Zn₂Cd₂CaTe₅ in R3m, [0001] axis strained uniaxially by -1.5% | RS-DDH | calculated band-gap energy: 1.64 eV
GaCuV₂ in Pmmm | r2SCAN meta-GGA | volume per atom: 13.0 Å3/atom
Sr2CaRuO6 in I4/m | SevenNet-l3i5 (machine-learned potential) | E_form: -2.16 eV/atom
InScF₄ in C2/c | r2SCAN meta-GGA (remark: without LO-TO splitting) | top zone-centre optical mode: 568 1/cm
Zr₃HfN₄ in Pmmm | rSCAN | mean density of states in a window of roughly ±0.2 eV centred on E_F: 0.310 states/eV per atom
SnAg₅ in P6̄2m, (0001)-plane biaxial strain: -1% | DFT (PBEsol) | volume per atom: 17.4 Å3/atom
Al₃InN₄ in P3m1 | DFT (PBEsol) (remark: without LO-TO splitting) | top zone-centre optical mode: 807 1/cm
tetragonal PbTiO3 in P4mm, -3.6% uniaxial strain along [100] | r2SCAN meta-GGA | volume per atom: 13.3 Å3/atom; vs lab value: unstrained PbTiO3 (P4mm): volume = 12.63 Å³/atom (diffraction)
Al₂GaB₂Sb₅ in R3m | HSE06 hybrid DFT | volume per atom: 24.5 Å3/atom
ZnPtIrTa in I4̄m2 | DFT (PBEsol) | mean density of states in a window of roughly ±0.4 eV centred on E_F: 0.356 states/eV per atom
AuSr₂LiO₄ in P4/mmm | r2SCAN+D4 | hole effective mass m_h* harmonically averaged over directions: 1.325 mₑ
Na₃TeO₃F₃ in R3 | r2SCAN meta-GGA | lowest Γ-point phonon frequency excluding acoustic modes (imaginary reported as negative): 132.8 1/cm
black P in Cmce, -1.5% uniaxial strain along [100] | HSE06+D3(BJ) | energy relative to the unstrained structure: 2.271 meV atom⁻¹ | applied uniaxial stress (σ > 0 for tension): -2.779 GPa
Cu₂NiSc₃ in Cmmm, (001)-plane biaxial strain: +1.5% | r2SCAN+rVV10 | volume per atom: 16.5 Å3/atom
Al₂Te₅ in Cmc2₁ | HSE06+D3 | calculated smallest direct gap: 1.846 eV
In2Al2As3P in Pmm2 | r2SCAN meta-GGA | lowest Γ-point phonon frequency excluding acoustic modes (imaginary reported as negative): 55.48 1/cm | average κ_L at room temperature: 23.07 W/m·K | κ_l,avg (300 K, no isotope scattering): 23.12 W/m·K
wurtzite InN in P6₃mc, [112̄0] axis strained uniaxially by -0.8% | DFT (PBEsol) | lowest Γ-point phonon frequency excluding acoustic modes (imaginary reported as negative): 82.82 1/cm
WSrBa₂O₆ in I4/m | LAK (remark: doubtful: it includes the strain energy of another functional's geometry) | E_form: -3.05 eV/atom
SiO₂ in C2/m | HSE06 hybrid DFT | volume per atom: 8.1 Å3/atom; vs lab value: SiO2 (P3221): volume = 12.55 Å³/atom (diffraction)
In₂ScGaN₄ in Cm | r2SCAN meta-GGA | ρ_calc: 7.197 g/cc | ⟨d_NN⟩: 2.203 Å | lattice parameter a: 10.55 Å | lattice parameter b: 3.205 Å | lattice parameter c: 5.543 Å | cell angle beta (conventional cell): 99.83 degrees
AlCo₂Mn in Fm3̄m, (111)-plane biaxial strain: -1.2% | AM05 | volume per atom: 10.9 Å3/atom
SnZrScC in P6₃mc | r2SCAN meta-GGA | phonon contribution to the basal-plane electrical resistivity at room temperature: 12.20 μΩ·cm | e-ph resistivity at room temperature (I ∥ c): 190.7 μΩ·cm | electron-phonon interaction constant lambda: 0.197 | electron mean free path (EMFP) at room temperature: 13.87 nm
kesterite SnZnCu₂Se₄ in I4̄ | HSE06 hybrid DFT | calculated band-gap energy: 0.90 eV; vs lab value: band gap = 1.0 eV (direct)
ε-InAu₃, [001] axis strained uniaxially by -1% | r2SCAN meta-GGA | lowest Γ-point phonon frequency excluding acoustic modes (imaginary reported as negative): 43.20 1/cm
AlGa₂P₂Sb in I4̄m2 | DFT (PBEsol) | conduction-band effective mass: 0.10 mₑ
AlGa₃PAs₃ in Pmm2, [010] axis strained uniaxially by +1.5% | r2SCAN meta-GGA | energy relative to the unstrained structure: 1.923 meV atom⁻¹ | applied uniaxial stress (σ > 0 for tension): 1.839 GPa
Y3AlN in Pm-3m, -0.8% biaxial strain in the (111) plane | PET-OMAD-S (machine-learned potential) | energy relative to the unstrained structure: 1.785 meV atom⁻¹ | ⟨σ_∥⟩ (tension positive): -1.685 GPa
V2NiPd5 in I4/mmm | PET-OMat-S (machine-learned potential) | E_form: -0.20 eV/atom
In₂Ba₃O₆ in I4/mmm | HSE12 | calculated band-gap energy: 2.53 eV; vs lab value: band gap = 2.8 eV (tetragonal, powder)
GaNiTa in F4̄3m, (001)-plane biaxial strain: -2% | HSE06 hybrid DFT | volume per atom: 15.0 Å3/atom
ZnGaInO₄ in R3m, uniaxially strained by +1.5% along [11̄00], zero transverse strain | r2SCAN meta-GGA | energy relative to the unstrained structure: 2.139 meV atom⁻¹ | applied uniaxial stress (σ > 0 for tension): 3.882 GPa
Ag3Co in I4/mmm | PBEsol+SOC (remark: not the ground state) | total magnetic moment per atom: 0.42 Bohr magnetons per atom